Computed values

Formula, Space group, Case, experiment, Functional, Remark, Result
tetragonal CaCoNiGa₂, "P4₂/mmc, #131", constrained to the CaCoNiSi₂ lattice, -, r²SCAN, -, DOS near E_F (about ±0.2 eV) 0.480 states/eV per atom
CsRbBrI, P4/mmm, -2% uniaxial strain along [100], -, PET-OMAD-S (machine-learned potential), -, E_strain 0.602 meV atom⁻¹; σ_uniaxial (tensile > 0) -0.175 GPa
Cd4Hg2SeSTe4, C222, -, -, PBEsol, -, computed band-gap energy 0.00 eV
trigonal Ba₃Mg₂Cu₂Bi₄, "P3̄m1, #164", ε_biax = -2% in the (0001) plane, -, B1WC, -, computed smallest valence-to-conduction band gap at the same k-point 0.655 eV
triclinic C₆H₈B₂O₄, "P1̄, #2", ε_biax = +2.4% in the (010) plane, -, GW (G0W0 from r²SCAN), -, computed smallest valence-to-conduction band gap at the same k-point 5.971 eV
triclinic C₁₄H₁₈Br₂At₂N₂, "P1̄, #2", under 1.5 GPa, -, HSE06, -, volume 11.9 Å³/atom
trigonal B₄NP₂As, "P3m1, #156", -, -, GFN1-xTB (tight binding), -, "elastic constant C44 112.5 GPa; Poisson's ratio ν_H in the Hill approximation 0.250; hardness (Vickers, empirical estimate) 17.00 GPa; longitudinal acoustic velocity (polycrystalline average) 9.524 km/s; polycrystalline shear wave velocity 5.501 km/s; elastic-constant Debye temperature T_D 821.7 K"
δ-Pd₂Al₃, -, -, -, HSE06, -, DOS near E_F (about ±0.2 eV) 0.196 states/eV per atom
triclinic C₄H₅F₃O₃, "P1̄, #2", under 6 GPa, -, r²SCAN+D3(BJ), doubtful, direction-averaged hole mass m_h (harmonic mean) 2.192 m₀
tetragonal ScZnBi, "I4/mmm, #139", constrained to the TiZnBi lattice, -, vdW-DF-cx, -, DOS near E_F (about ±0.2 eV) 0.697 states/eV per atom
A15 Zr3Au, Pm-3n, +1.5% biaxial strain in the (111) plane, unstrained Zr3Au (Pm-3n): volume = 20.64 Å³/atom (diffraction), PET-OMat-S (machine-learned potential), -, volume 21.5 Å³/atom
monoclinic AgNCO, "Cm, #8", -, -, rVV10, -, heat of formation -0.29 eV/atom
orthorhombic tungsten disilicide, "Pnma, #62", ε_biax = +0.8% in the (001) plane, -, LDA, -, DOS near E_F (about ±0.4 eV) 0.103 states/eV per atom; E_strain 2.472 meV atom⁻¹; mean biaxial stress (tension positive) 3.567 GPa
orthorhombic EuPtAl₂, "Cmcm, #63", -, -, PET-OMat-S (machine-learned potential), -, volume 20.9 Å³/atom
15R-zinc sulfide, -, -, "volume = 19.85 Å³/atom (15-layer polytype, diffraction)", HISS, -, volume 19.6 Å³/atom
orthorhombic MgLa₂Co₂, "Cmmm, #65", "ε = +2.4% along [001], all other strain components zero", -, r²SCAN, -, magnetic moment per atom 0.39 Bohr magnetons per atom